Task: estimate the DFT-r2SCAN result for Ca2HfVO6 [P4/mmm].
Answer: computed band gap 0.00 eV

Task: estimate the DFT (LDA) result for Ni6GaBi [Pmm2] (+1.5% biaxial strain in the (010) plane).
Answer: computed band gap 0.00 eV

Q: What does HSE06@PBE give for ordered In0.125Ga0.125Al0.75N [Pm, no. 6] ([010] axis strained uniaxially by +2.4%)?
A: The computed band gap is 3.85 eV.

Task: estimate the DFT-r2SCAN result for Hf$_{3}$TiN$_{4}$ [C2/m, #12] (+1.5% biaxial strain in the (010) plane).
Answer: computed band gap 0.00 eV

Task: estimate the r2SCANh result for rhombohedral BaTiO$_{3}$ (+1.6% uniaxial strain along [0001], other dimensions held).
Answer: computed band gap 3.65 eV
In the lab, unstrained BaTiO3 (P4mm) shows a band gap of 3.2 eV.

Q: What does DFT-PBE give for Cu$_{3}$Bi$_{2}$ [P$\bar{3}$m1, #164]?
A: The computed band gap is 0.00 eV.

Q: What does PBEsol+D3(BJ) give for KMgBi [P4/nmm]?
A: The computed band gap is 0.71 eV.
In the lab, it shows a band gap of 0.02 eV (single crystal, 5.2 K, scanning tunnelling spectroscopy).

Q: What does HSE06@PBE give for Ga$_{3}$PAs$_{2}$ [Imm2, #44]?
A: The computed band gap is 1.72 eV.

Task: estimate the MS2 result for Te [P4/mmm, #123].
Answer: computed band gap 0.00 eV
In the lab, Te (P3121) shows a band gap of 0.34 eV (298 K).

Task: estimate the RPBE result for Si [Ia-3] (+2% biaxial strain in the (001) plane).
Answer: computed band gap 0.00 eV
When unstrained Si (BC8, Ia-3) is measured, the band gap is 0.03 eV (direct).

Q: What does MS2 give for RbKHgO2 [I4mm] (+2.4% uniaxial strain along [001])?
A: The computed band gap is 2.36 eV.

Task: estimate the DFT-HSE06 result for GaScBN$_{3}$ [Amm2, #38].
Answer: computed band gap 1.82 eV

Q: What does HSE06@PBE give for H$_{2}$CdGeO$_{4}$ [Pm, #6] (-2% biaxial strain in the (001) plane)?
A: The computed band gap is 3.12 eV.

Q: What does DFT-PBE give for Cd$_{3}$SnS$_{2}$Se$_{2}$ [P3m1, #156]?
A: The computed band gap is 0.85 eV.

Task: estimate the DFT-PBE result for InAl$_{5}$Sb$_{6}$ [P31m, #157] (-2.4% biaxial strain in the (10-10) plane).
Answer: computed band gap 0.58 eV

Q: What does DFT-PBEsol give for Co3Au3Sn2 [Amm2] (-1% uniaxial strain along [100])?
A: The computed band gap is 0.00 eV.

Q: What does HSE06@PBE give for NaAgCl2 [P-3m1] (-2.25% biaxial strain in the (0001) plane)?
A: The computed band gap is 3.13 eV.

Q: What does DFT-HSE06 give for Al$_{3}$NPAs [P3m1, #156] (-2.4% uniaxial strain along [0001])?
A: The computed band gap is 0.30 eV.

Q: What does PBE+D3(BJ) give for InGaN$_{2}$ [Cm, #8]?
A: The computed band gap is 0.38 eV.
When In0.5Ga0.5N (alloy, wurtzite, P63mc) is measured, the band gap is 1.75 eV (film, 295 K, optical absorption).

Q: What does GW (G₀W₀@PBE) give for ScGe2SbTe5 [P3m1] (+1.2% biaxial strain in the (0001) plane)?
A: The computed band gap is 0.55 eV.

Task: estimate the DFT-PBEsol result for Heusler TiFe$_{2}$Sn [Fm$\bar{3}$m, #225] (-0.5% biaxial strain in the (001) plane).
Answer: computed band gap 0.00 eV

Task: estimate the DFT-PBE result for YScO$_{3}$ [P2/m, #10] (+0.5% biaxial strain in the (001) plane).
Answer: computed band gap 3.49 eV
In the lab, YScO3 (amorphous) shows a band gap of 6.0 eV (film).

Q: What does HSE06@PBE give for SrBa$_{2}$F$_{6}$ [P$\bar{3}$m1, #164] (+3.38% shear strain between [0001] and [11-20])?
A: The computed band gap is 8.83 eV.

Q: What does vdW-DF-cx give for MgV2O4 [I41/amd]?
A: The computed band gap is 0.00 eV.